First-principles data

According to HSE06 with spin-orbit coupling, Ga3Mo2S7 (P-6) has an excess of the least direct gap over the band gap with spin-orbit coupling in HSE06 of 0.24 eV. At the r²SCAN level, Ba2Ti5HO9 (P4/mmm) shows a volume of 12 Å³/atom. According to DFT (r2SCAN), Ni9V2O12 (C2/m) (start: r²SCAN) has a band gap of the r2SCAN run from which G0W0 starts of 0.94 eV. According to r²SCAN, MoO3 (P6322) has a volume of 15 Å³/atom. Experiment gives MoO3 (Pnma) a volume of 12.68 Å³/atom (293 K, diffraction). At the r²SCAN level, ZrNbSi (P4/nmm) shows a net moment of 0.0 μB/atom. According to HSE, Al2V2O7 (C2/c) has a calculated band gap of 2.6 eV. According to r2SCAN+rVV10, the (110) surface plane of Mg30SnTe32 (P-43m) has a surface energy of 0.5 J/m2. According to G0W0@r2SCAN (with r2SCAN's spin-orbit coupling added), BiO2 (Pna21) has a calculated least direct gap by G0W0 with spin-orbit coupling of 2.48 eV and a calculated excess of the least direct gap over the band gap by G0W0 with spin-orbit coupling of 0.07 eV. At the r²SCAN level, Si19C20 (P31m) shows a density of 3.23 g/cm³, an energy above competing phases of 41 meV/atom and a cohesive energy of 6.43 eV/atom. According to r²SCAN, HgPb3 (Pm-3m) has a shear modulus of 7 GPa and a Young's modulus of 19 GPa. At the r2SCAN+rVV10 level, the (100) surface of Hg5In2Te8 (I-4m2) shows a surface energy of 0.3 J/m2. At the r2SCAN+D4 level, Sb4Te (R-3m) shows an energy of formation of 0.0 eV/atom.